{"formula": "tetragonal Ca2LaInSi", "sg": "I4mm, No. 107", "xc": "DFT (r2SCAN)", "cell volume per atom [Å^3/atom]": 30}
{"formula": "tetragonal CoPd4Ni2Cu", "sg": "P4mm, No. 99", "case": "+1% biaxial strain in the (001) plane", "xc": "DFT-PBEsol", "cell volume per atom [Å^3/atom]": 13}
{"formula": "trigonal Ni5Cu4In2Sb", "sg": "P3m1, No. 156", "xc": "MACE-MPA-0 (machine-learned potential)", "cell volume per atom [Å^3/atom]": 14}
{"formula": "tetragonal RuPb2", "sg": "P4/mmm, No. 123", "xc": "OFR2", "cell volume per atom [Å^3/atom]": 23}
{"formula": "monoclinic AlBiS", "sg": "C2/m, No. 12", "xc": "rev-vdW-DF2", "cell volume per atom [Å^3/atom]": 27}
{"formula": "tetragonal Sc4NiIn3", "sg": "P4/mmm, No. 123", "case": "no spin", "xc": "SOGGA11", "cell volume per atom [Å^3/atom]": 22}
{"formula": "trigonal Pb2As2S3Po2", "sg": "P-3m1, No. 164", "xc": "rVV10", "cell volume per atom [Å^3/atom]": 28}
{"formula": "triclinic C8H26Al2N4", "sg": "P-1, No. 2", "case": "at 1.5 GPa", "xc": "rVV10", "cell volume per atom [Å^3/atom]": 8}
{"formula": "Fe4CoSn2", "sg": "R-3m", "case": "at 3 GPa", "xc": "DFT (r2SCAN)", "cell volume per atom [Å^3/atom]": 14}
{"formula": "Ag2PbSnO4", "sg": "P-6m2", "case": "at 6 GPa", "xc": "DFT (r2SCAN)", "cell volume per atom [Å^3/atom]": 16}
{"formula": "rhombohedral Ga4NAs2P", "sg": "R3m, No. 160", "case": "at 7.5 GPa", "xc": "mBEEF", "cell volume per atom [Å^3/atom]": 18}
{"formula": "orthorhombic Sc2NbSb", "sg": "Ama2, No. 40", "xc": "DFT (r2SCAN)", "cell volume per atom [Å^3/atom]": 21}
{"formula": "rhombohedral LiBi2NbO6", "sg": "R3, No. 146", "xc": "BEEF-vdW", "cell volume per atom [Å^3/atom]": 14}
{"formula": "trigonal Mn2Rh3Sb", "sg": "P-3m1, No. 164", "xc": "DFT (r2SCAN)", "cell volume per atom [Å^3/atom]": 15}
{"formula": "Ga2TeSe", "sg": "P-3m1", "case": "P-3m1 order with 17% unlike pairs", "xc": "DFT (LDA)", "cell volume per atom [Å^3/atom]": 26}
{"formula": "C12H8N4O2", "sg": "C2/m", "xc": "r2SCAN+D3(BJ)", "cell volume per atom [Å^3/atom]": 9, "lab value": "volume = 9.90 Å³/atom (173 K, diffraction)"}
{"formula": "monoclinic Pd2AlSn", "sg": "P21/c, No. 14", "xc": "r2SCAN+D3(BJ)-ATM", "cell volume per atom [Å^3/atom]": 17}
{"formula": "orthorhombic MnVPt6Ni", "sg": "Fmm2, No. 42", "xc": "DFT-PBEsol", "cell volume per atom [Å^3/atom]": 14}
{"formula": "tetragonal Ni2C", "sg": "P42/mnm, No. 136", "xc": "DFT (r2SCAN)", "cell volume per atom [Å^3/atom]": 10}
{"formula": "trigonal Ga3Se2S", "sg": "P3m1, No. 156", "xc": "DFT (LDA)", "cell volume per atom [Å^3/atom]": 23}
{"formula": "stannite Cu2HgSiTe4", "sg": "I-42m, No. 121", "xc": "DFT (r2SCAN)", "cell volume per atom [Å^3/atom]": 28}
{"formula": "cubic Rb2SiH6", "sg": "Fm-3m, No. 225", "xc": "PET-MAD-S 1.6 (machine-learned potential)", "cell volume per atom [Å^3/atom]": 15}
{"formula": "Sc6TeSe", "sg": "Amm2", "case": "+1% biaxial strain in the (001) plane", "xc": "hybrid DFT (HSE06)", "cell volume per atom [Å^3/atom]": 23}
{"formula": "tetragonal Ni3In4Sn", "sg": "P4mm, No. 99", "case": "+2.25% uniaxial strain along [110]", "xc": "DFT (r2SCAN)", "cell volume per atom [Å^3/atom]": 18}